First-principles data

crystal, symmetry, case, functional, remark, result, expt.
w-InN, -, ε_biax = -1.5% in the (10-10) plane, GGA-PBEsol, -, "energy relative to the unstrained structure 4.720 meV per atom; average in-plane normal stress (+ tensile, − compressive) -3.276 GPa", -
PbCdF4, "P4/mmm, tetragonal", +3% strain applied along the [110] axis, GLLB-SC, -, electron effective mass m* 0.61 mₑ, -
CrVO3, "R-3, rhombohedral", -, GGA-PBE, -, magnetic moment 0.20 Bohr magnetons per atom, -
TiPBr, P-6m2, "+1.5% biaxial strain in the (0001) plane, other dimensions held", vdW-DF2, -, "energy relative to the unstrained structure 4.632 meV per atom; average in-plane normal stress (+ tensile, − compressive) 1.853 GPa", -
Cd4SSeTe2, Pm, -, GGA-PBE, -, shortest Te–neighbor distance in the first coordination shell 2.798 Å; longest Te–X distance (X = first-shell neighbor) 2.859 Å, -
InGa3Se3S, "P3m1, trigonal", ε_biax = +0.8% in the (0001) plane, DFT-LDA, -, calculated smallest valence-to-conduction band gap at the same k-point 0.470 eV, -
Pt, Fm-3m, -, GGA-PBEsol, -, atomic volume 15.1 Å^3/atom, volume 15.09 Å³/atom (diffraction)
TaSbO5, Pm, -, GGA-PBE, -, electron effective mass m* 0.48 mₑ, -
Ta2NbWC4, "R3m, rhombohedral", sheared by +3% between the [1-100] and [11-20] axes, r²SCAN, -, density of states within about 0.2 eV of the Fermi energy 0.332 states/eV per atom, -
Sn2Bi2Se5, "Cm, monoclinic", -, r²SCAN, doubtful: the gap is so narrow that the bands may be crossed or inverted, calculated smallest valence-to-conduction band gap at the same k-point 0.152 eV, -
WRuO4, "Cmmm, orthorhombic", ε_biax = -3% in the (010) plane, GGA-PBEsol, -, density of states within about 0.2 eV of the Fermi energy 0.441 states/eV per atom, -
NaGdTi2O6, "I-42m, tetragonal", -, HSE, -, calculated bandgap energy 3.72 eV, -
alpha-Si3N4, P31c, -, DFT-LDA, -, calculated bandgap energy 4.49 eV, "optical gap 5.6 eV (powder, diffuse reflectance edge)"
IrNi2Cu, "I4/mmm, tetragonal", -, MACE-MPA-0 (machine-learned potential), -, formation energy from the elements 0.03 eV per atom, -
ScGaAl2N4, Pm, -, PET-MAD-S 1.6 (machine-learned potential), -, bulk modulus K 182 GPa, -
ZrSnSe4, -, "isolated sheet, in-plane strain: -0.8%, biaxial", GGA-PBEsol, -, density of states within about 0.2 eV of the Fermi energy 0.195 states/eV per atom, -
W2MoSi6, "C2/m, monoclinic", ε_biax = +0.5% in the (010) plane, r²SCAN, without LO-TO splitting, highest phonon wavenumber at q = 0 (without LO–TO splitting) 446 cm⁻¹, -
TaMo3N4, "P2/m, monoclinic", -, GGA-PBEsol, -, atomic volume 10.0 Å^3/atom, -
Sc2AlP3, P-6m2, -, DFT-LDA, -, atomic volume 17.4 Å^3/atom, -
CsKFe4As4, Cmmm, -2.25% uniaxial strain along [100], GGA-PBE, -, magnetic moment 0.33 Bohr magnetons per atom, -
In4Te3, R-3m, -, r2SCAN+rVV10, -, formation energy from the elements -0.35 eV per atom, "In4Te3 (Pnnm): formation enthalpy -235.5 kJ/mol (powder, 298.15 K, bomb calorimetry of the reaction with Te to InTe)"
MgS, "P6_3mc, hexagonal", ε_biax = +1.2% in the (0001) plane, PET-OMAD-S+D3(BJ) (machine-learned potential), -, atomic volume 22.1 Å^3/atom, unstrained MgS (Fm-3m): volume 17.61 Å³/atom (diffraction)
Mg2NbTe2, "P6_3/mmc, hexagonal", at the lattice parameters of Mg2SbTe2, PBE+D3(BJ), doubtful, density of states within about 0.2 eV of the Fermi energy 1.693 states/eV per atom, -
Sr3Co2O5Cl2, "I4/mmm, tetragonal", ε_biax = -2% in the (001) plane, GGA-PBEsol, doubtful, magnetic moment 0.23 Bohr magnetons per atom, -
ordered Sn0.0625Ge0.0625Si0.875, "Amm2, orthorhombic", -, GGA-PBE, -, formation energy from the elements 0.04 eV per atom, -
IrCoAl2, "P2_1, monoclinic", -, GGA-PBEsol, -, mass density 9.776 g/cm3; mean NN distance 2.416 Å; a-axis lattice constant 4.681 Å; cell parameter along the b axis 4.716 Å; lattice parameter c 4.695 Å; conventional-cell β 90.38 deg, -
GdPt2Sn2, "P4/nmm, tetragonal", -, PBE+U, -, formation energy from the elements -0.75 eV per atom, -
GaAlSe3, "R-3, rhombohedral", -, GGA-PBEsol, -, formation energy from the elements -0.61 eV per atom, -
V2Mo2O11, "R-3m, rhombohedral", -1.5% strain applied along the [0001] axis, PBE+D3(BJ), doubtful, hole effective mass (harmonic mean over directions) 2.120 mₑ, -
MgGeTi2O6, "R3, rhombohedral", -, DFT-LDA, doubtful: it includes the strain energy of another functional's geometry, formation energy from the elements -2.86 eV per atom, -
CsCoGeO4, "Pna2_1, orthorhombic", -, r²SCAN, -, largest local magnetic moment (spin contribution) 2.980 Bohr magnetons, -
WTeO6, "R-3, rhombohedral", ε_biax = +2% in the (0001) plane, PET-OMat-S (machine-learned potential), -, atomic volume 13.3 Å^3/atom, -